Computed values

We ran HSE06 on TaSbO₄ (space group Pnna) and found that its theoretical band gap is 4.2 eV. As measured, TaSbO4 (Pna21) has a band gap of 3.7 eV (powder, diffuse reflectance).
We ran B3LYP on Ti₈NiPb₇O₂₄ (space group Pm) and found that its theoretical band gap is 3.7 eV.
When Ho₂C₂Se (space group C2/c) is calculated with HSE06 (remark: 4f levels left out), the theoretical band gap is 0.0 eV.
When Ni₆Si₂B (space group P6̄2m) is calculated with r²SCAN, the theoretical band gap is 0.0 eV.
When TaNa₁₆Rb₈Sb₇Se₃₂ (space group I4̄2m) is calculated with HSEsol, the theoretical band gap is 2.6 eV.
We ran HSE06 on AuCuTe₄ (space group P2/c) and found that its theoretical band gap is 0.0 eV.
When Pb2MgTeO6 (space group Fm-3m) is calculated with DD-r²SCANH with spin-orbit coupling, the theoretical band gap is 4.5 eV.
When SrMn4O8 (space group I4/m) is calculated with HSE06, the theoretical band gap is 0.0 eV.
When BiKO₂ (space group C2/c) is calculated with DD-r²SCANH with spin-orbit coupling, the theoretical band gap is 3.6 eV.
When BeTl₂Cl₄ (space group P2₁/m) is calculated with HSE06, the theoretical band gap is 4.6 eV.
We ran HSE06 on ScLi₃O₃ (space group P3̄1m) and found that its theoretical band gap is 5.9 eV.
We ran G0W0 with spin-orbit coupling on AuK₂Sb (space group Cmcm) and found that its theoretical band gap is 1.7 eV.